Calculated properties

Compound; Space group; Case; Method; Remark; Calculated band gap [eV]; measured
AuInSb; P3m1; -; PBEsol; -; 0.00; -
Ta5VPd4; Cmmm; -; rev-vdW-DF2; -; 0.00; -
K5AgO2Po; P4/mmm; -; LDA; -; 1.37; -
FeMn3Al4; P4/mmm; -; r²SCAN; -; 0.00; -
YZnPO; R-3m; -; r2SCAN0; -; 2.87; -
Hf3Ge3N8; R-3m; -1.5% biaxial strain in the (11-20) plane; PBE0; -; 3.17; -
ZrSnO4; I-4m2; +0.8% biaxial strain in the (001) plane; B3PW91; -; 5.10; -
InGaAl2N4; R-3m; under 20 GPa; DD-RSH-CAM; -; 4.63; -
CrB-type vanadium monoboride; Cmcm; -0.8% axial strain in the [010] direction; HSE06; -; 0.00; unstrained VB (Cmcm): band gap 0 eV (metallic, no gap)
LaV2CoIr; Cmcm; fixed LaTi2CoIr cell; HSE06; -; 0.00; -
Al4PAs2Sb; I-42m; +1% uniaxial strain along [100]; DD-RSH-CAM; -; 1.78; -
Mg3Ag2Zn; Cmmm; -; AM05; -; 0.00; -
HgZnCdSe3; Cc; +1% uniaxial strain along [010]; TPSSh; -; 0.92; -
Ca2AgCuS4; C2/m; -; optB86b-vdW; doubtful: the gap is so narrow that the bands may be crossed or inverted; 0.04; -
Sc3Zr3Ru3CuPt2; Imm2; -; HSE12s; -; 0.00; -
ordered GaP0.2As0.8; I-4; -; PBE0; -; 2.22; GaP0.2As0.8 (alloy, F-43m): band gap 1.62 eV (300 K)